{"compound": "MoRh2Al", "space_group": "P4/mmm", "system": "(110) surface, 4.0 Å thin film", "method": "HSE", "remark": "doubtful: it includes the strain energy of another functional's geometry", "surface energy per unit area [J m⁻²]": 2.57}
{"compound": "Sc5ZrP6", "space_group": "C2/m", "method": "r²SCAN", "formation energy [eV per atom]": -1.70}
{"compound": "ZrPt5Zn4", "space_group": "P4/mmm", "system": "(110) surface, 6.1 Å film", "method": "LDA", "remark": "doubtful: it includes the strain energy of another functional's geometry", "surface energy per unit area [J m⁻²]": 2.19}
{"compound": "namansilite (NaMnSi2O6)", "system": "(001) surface, 10.4 Å thin film", "method": "r²SCAN", "surface energy per unit area [J m⁻²]": 1.34}
{"compound": "NbCo", "space_group": "P63/mmc", "system": "(10-10) surface, 12.9 Å film", "method": "LDA", "remark": "doubtful: it includes the strain energy of another functional's geometry", "surface energy per unit area [J m⁻²]": 3.01}
{"compound": "MgZnS2", "space_group": "P3m1", "method": "GGA-PBEsol", "cell parameter a [Å]": 3.892, "c-axis lattice parameter [Å]": 6.363, "theoretical density [g/cm³]": 3.060, "average nearest-neighbor distance ⟨d_NN⟩ [Å]": 2.353, "average distance d_avg from Mg to the 4 nearest atoms [Å]": 2.416}
{"compound": "In2Al3P4Sb", "space_group": "R3m", "method": "HSE", "theoretical smallest direct gap [eV]": 1.268}
{"compound": "Fe2Co2Ge", "system": "(0001) thin film, slab thickness of about 12 Å, indexed in the ordered cell, Fe atoms nearest the surface replaced with Ni", "method": "GAM", "electronic DOS in a window of about ±0.2 eV centered on the Fermi energy [states/eV per atom]": 0.889, "spin polarisation near the Fermi level [%]": -58.44, "maximum spin magnetic moment on a single atom [Bohr magnetons]": 2.809}
{"compound": "TaNb2Se6H3", "space_group": "Cm", "method": "PET-MAD-S 1.6+D3(BJ) (machine-learned potential)", "bulk elastic modulus [GPa]": 50}
{"compound": "ilmenite MgTiO3", "system": "Rh at the Ti position, substitution level 1/8", "method": "r²SCAN", "substitution energy E_sub [eV]": 8.38}
{"compound": "CaTeMoO6", "space_group": "P-421m", "method": "r²SCAN", "remark": "doubtful", "directionally averaged hole effective mass (harmonic mean) [m_e]": 2.271}
{"compound": "V2CdCl6", "space_group": "C2/m", "system": "Nb at the vanadium position, substitution level 1/6", "method": "rMS-RPBEl", "remark": "not the ground state; doubtful: the cells may be in different spin or electronic states, so their differences needn't come from the stated change", "net magnetic moment of the simulation cell (spin only) [Bohr magnetons]": 12}
{"compound": "Ta3W2Mo", "space_group": "Cmmm", "system": "(010) surface, 13.6 Å thin film", "method": "PBEsol+DMFT", "theoretical band-gap energy [eV]": 0.00}
{"compound": "Y2Cu2O5", "space_group": "Pnma", "system": "Li at the Cu position (4-fold site), substitution level 1/8", "method": "GGA-PBEsol", "net magnetic moment of the simulation cell (spin only) [Bohr magnetons]": 0.000, "maximum spin magnetic moment on a single atom [Bohr magnetons]": 0.341}
{"compound": "Co5Pd3", "space_group": "R3m", "system": "(11-20) surface, 6.5 Å thin film", "method": "GGA-PBEsol", "theoretical band-gap energy [eV]": 0.00}
{"compound": "SrLaCu2As2", "space_group": "P-3m1", "system": "(11-20) surface, 8.3 Å thin film", "method": "GGA-PBEsol", "remark": "doubtful: the average over energy may be far from the value at the Fermi level itself, and can even change the other way", "electronic DOS in a window of about ±0.2 eV centered on the Fermi energy [states/eV per atom]": 0.449}
{"compound": "SrLa2Sn2", "space_group": "P4/mbm", "system": "(100) surface, 4.5 Å film", "method": "r²SCAN+SOC", "surface energy per unit area [J m⁻²]": 0.91}
{"compound": "SiGe", "space_group": "Cm", "system": "Mn at the Si position (next to 3 Ge and 1 Si), substitution level 1/18", "method": "GGA-PBEsol", "net magnetic moment of the simulation cell (spin only) [Bohr magnetons]": 3, "maximum spin magnetic moment on a single atom [Bohr magnetons]": 2.978}
{"compound": "Ga2Al3P4As", "space_group": "Imm2", "method": "GGA-PBEsol", "theoretical smallest direct gap [eV]": 1.433}
{"compound": "L21 ZrNi2Ga", "method": "HSE", "theoretical band-gap energy [eV]": 0.00, "experiment": "band gap 0 eV (a metal, no gap)"}
{"compound": "Cd3Hg4STe6", "space_group": "Cm", "method": "GGA-PBEsol", "formation energy [eV per atom]": -0.27}
{"compound": "InAl4N2P3", "space_group": "R3m", "system": "(11-20) surface, 7.3 Å thin film", "method": "GGA-PBEsol", "electron affinity [eV]": 4.27}
{"compound": "MgNiO3", "space_group": "R-3", "method": "TASK", "remark": "doubtful", "conduction-band effective mass [m_e]": 4.50}
{"compound": "LiNbO3-type ZnGeO3", "space_group": "R3c", "system": "As substituting for Ge, 1 in 8", "method": "GGA-PBEsol", "remark": "doubtful", "net magnetic moment of the simulation cell (spin only) [Bohr magnetons]": 0.481, "maximum spin magnetic moment on a single atom [Bohr magnetons]": 0.091}
{"compound": "Hf3Zr3IrSb2", "space_group": "P31m", "system": "Mn at the Zr position, substitution level 1/9", "method": "r²SCAN", "electronic DOS in a window of about ±0.4 eV centered on the Fermi energy [states/eV per atom]": 0.694, "spin polarisation near the Fermi level [%]": 5.35, "net magnetic moment of the simulation cell (spin only) [Bohr magnetons]": 3.47, "maximum spin magnetic moment on a single atom [Bohr magnetons]": 4.246}
{"compound": "HgZnS2", "space_group": "Pmc21", "system": "Bi at the Zn position, substitution level 1/8", "method": "r²SCAN", "cell parameter a [Å]": 4.057, "lattice parameter b [Å]": 7.019, "c-axis lattice parameter [Å]": 6.612, "average distance from the impurity site to the 4 nearest atoms [Å]": 2.708, "relative change in volume per atom [%]": 4.365}
{"compound": "Cu2Al2Se2TeS", "space_group": "P1", "method": "HSE", "remark": "doubtful: it includes the strain energy of another functional's geometry", "formation energy [eV per atom]": -0.75}
{"compound": "Hf2Ta5C7", "space_group": "R-3m", "method": "HSE", "electronic DOS in a window of about ±0.4 eV centered on the Fermi energy [states/eV per atom]": 0.224}
{"compound": "Cd3ZnO4", "space_group": "Cmmm", "method": "BLYP+D3", "bulk elastic modulus [GPa]": 94}
{"compound": "Zr2TiN2", "space_group": "C2/m", "system": "(010) surface, 9.2 Å film", "method": "GGA-PBEsol", "theoretical band-gap energy [eV]": 0.00}
{"compound": "Sc8P2TeSeS4", "space_group": "C2/m", "method": "r²SCAN", "atomic volume [A^3/atom]": 19.5}
{"compound": "Ba2TaS2Se2", "space_group": "I4/mmm", "system": "(001) surface, 16.1 Å thin film", "method": "r²SCAN", "theoretical band-gap energy [eV]": 0.00}